{"formula": "HgSb₂S₂Cl₂", "sg": "C2/m", "case": "constrained to the HgSb₂Se₂Cl₂ lattice", "xc": "DFT-HSE06", "calculated electronic band gap [eV]": 1.57}
{"formula": "Sr2ScRuO6", "sg": "Fm-3m", "case": "on the lattice of Ba2ScRuO6", "xc": "DFT (LDA)", "electronic density of states near the Fermi level (within about 0.2 eV) [states/eV per atom]": 0.486, "spin polarization P close to the Fermi level [%]": 14.14, "maximum spin magnetic moment on a single atom [μ_B]": 1.076, "experimental value": "unstrained Sr2ScRuO6 (P21/c): ordered moment 1.97 μB (for Ru, 3 K, neutron powder diffraction)"}
{"formula": "D022 VPd3", "sg": "I4/mmm", "case": "+1% biaxial strain in the (001) plane", "xc": "MACE-MPA-0 (machine-learned potential)", "lowest zone-centre optic mode frequency (negative when imaginary) [1/cm]": 108.0}
{"formula": "HfTiSi", "sg": "P-62m", "xc": "DFT-PBEsol", "formation energy [eV atom⁻¹]": -0.81}